Crystal	Symmetry	Case	Theory	Result	experiment
wolframite-type ScNbO4	P2/c	(110) surface, 7.3 Å film	HSE12s	calculated Eg (direct) 4.759 eV	bulk ScNbO4 (monoclinic wolframite-type, P2/c): band gap 4.8 eV (powder, UV-vis diffuse reflectance)
Cu2SnS3	Imm2	(010) surface, 11.4 Å film	HSE06	calculated bandgap energy 0.85 eV	-